Calculated properties

PbSi4C5 [P3m1]; RPBE (remark: doubtful: it includes the strain energy of another functional's geometry); ΔEf: 0.33 eV per atom
Ga3NPAs [Cm]; PET-MAD-S 1.6 (machine-learned potential); V/N: 17.6 Å^3/atom
VBi2AsO8 [I-4]; DFT (PBEsol); directionally averaged hole effective mass (harmonic mean): 1.190 m₀
NiCoPd2O4 [P2/m]; DFT (PBEsol); ΔEf: -0.84 eV per atom
NiIr2HfSi4 [Pm], +1.6% biaxial strain in (010), no Poisson relaxation; DFT (PBEsol); mean density of states in a window of roughly ±0.2 eV centred on EF: 0.523 states/eV per atom
HfSeTe [P2/m], +1.2% uniaxial strain along [100]; vdW-DF-cx; V/N: 27.3 Å^3/atom
BC2P [Pmm2]; DFT (PBEsol); compression modulus: 262 GPa
SnSiO4 [Pmma], at the lattice parameters of GeSiO4; PBE0@PBE; theoretical energy band gap: 6.41 eV
Nb5Si3 (pentaniobium trisilicide) [I4/mcm]; DFT (PBE); mean density of states in a window of roughly ±0.4 eV centred on EF: 0.427 states/eV per atom
eta-Sn4Au [Ccce]; PET-MAD-S 1.6 (machine-learned potential); ΔEf: 0.03 eV per atom [experiment: Sn4Au (phase not stated): formation enthalpy -9.25 kcal/mol, or -0.0802 eV/atom (298.15 K)]
VWC2 [Pmm2]; r2SCAN meta-GGA; longest W–neighbour distance in the first coordination sphere: 2.178 angstrom
hcp titanium, uniaxial [0001] strain of +2.25%, laterally clamped; DFT (PBE); mean density of states in a window of roughly ±0.2 eV centred on EF: 1.139 states/eV per atom; Fermi velocity averaged over the Fermi surface: 2.610 10⁵ m/s; energy relative to the unstrained structure: 5.038 meV/atom; uniaxial stress (+ tensile, − compressive): 4.150 GPa
TiO2 (titanium dioxide) [P3121]; WC; V/N: 19.5 Å^3/atom [experiment: TiO2 (P42/mnm): volume 10.41 Å³/atom (diffraction)]
monoclinic zirconia [P21/c]; DFT (PBEsol); theoretical Eg (direct): 3.632 eV [experiment: smallest direct gap 5.3 eV (monoclinic, electron energy loss spectroscopy)]
Li3Ag3Sn2 [R3m]; DFT-LDA; theoretical energy band gap: 0.00 eV
Mg2LiNaF6 [Amm2]; r2SCAN meta-GGA; theoretical energy band gap: 8.18 eV
BiGa2I [P3m1]; rVV10; density ρ: 5.365 g/cm3; mean nearest-neighbor separation: 2.816 angstrom; lattice constant a: 4.385 angstrom; lattice parameter c: 35.34 angstrom; avg. NN distance at the Bi site (3 neighbors): 2.771 angstrom
PdCoSi2 [P21]; DFT (PBEsol); shortest Co–neighbor distance in the first coordination shell: 2.351 angstrom; longest Co–neighbour distance in the first coordination sphere: 2.879 angstrom
ZrMo3S8 [Pmm2], +2.4% biaxial strain in the (010) plane; rev-vdW-DF2 (remark: doubtful: the average over energy may be far from the value at the Fermi level itself, and can even change the other way); mean density of states in a window of roughly ±0.4 eV centred on EF: 0.314 states/eV per atom
Co7Fe [Cmm2]; DFT (PBEsol) (remark: doubtful: it includes the strain energy of another functional's geometry); ΔEf: 0.03 eV per atom
YTiAl2O6 [I-42m]; DFT (PBE); density ρ: 4.854 g/cm3; mean nearest-neighbor separation: 1.949 angstrom; lattice constant a: 5.160 angstrom; lattice parameter c: 7.369 angstrom
MoW3Se8 [Imm2], +2% biaxial strain in (010), no Poisson relaxation; PBE+D3(BJ); energy relative to the unstrained structure: 10.84 meV/atom; mean in-plane stress σ∥ (positive = tensile): 4.315 GPa
NiPdCoFe [Pmmm], -3% [010] uniaxial strain; BLYP; theoretical energy band gap: 0.00 eV
rock salt silver iodide, under biaxial strain of +0.8% in the (001) plane; GFN1-xTB (tight binding); theoretical energy band gap: 1.65 eV [experiment: unstrained AgI (cubic): band gap 2.8 eV]
AlYLa2O6 [C2/m]; r2SCAN meta-GGA; directionally averaged hole effective mass (harmonic mean): 1.360 m₀
CsAu3Se2 [P-3m1]; MACE-MPA-0+D3(BJ) (machine-learned potential) (remark: doubtful: it relaxed to a cell whose proportions differ from the given one's by over 8%); wavenumber of the lowest-lying optical phonon at the Brillouin zone centre (negative if imaginary): 34.95 cm^-1
Al2Ni [P-3m1]; DFT-LDA (remark: doubtful); Fermi velocity averaged over the Fermi surface: 5.807 10⁵ m/s
HfZrO4 (HZO) [Pc]; PBE+U (remark: doubtful); directionally averaged hole effective mass (harmonic mean): 2.422 m₀
rutile tin dioxide [P42/mnm]; DFT-LDA; theoretical energy band gap: 0.60 eV [experiment: band gap 3.5 eV (n-type electrode)]
In3Au3Hf2 [Amm2]; DFT (PBE); mean density of states in a window of roughly ±0.2 eV centred on EF: 0.496 states/eV per atom
fluorite-type Ga2Pt [Fm-3m]; PET-MAD-S 1.6 (machine-learned potential) (remark: without LO-TO splitting); maximum zone-center phonon frequency (no LO-TO splitting): 160 cm^-1
Pd2PtFe [Fm-3m], under an applied pressure of 8 GPa; DFT (PBEsol); mean density of states in a window of roughly ±0.2 eV centred on EF: 0.830 states/eV per atom; Fermi velocity averaged over the Fermi surface: 3.037 10⁵ m/s; near-EF spin polarization: -18.06 %; maximum local spin moment: 3.159 Bohr magnetons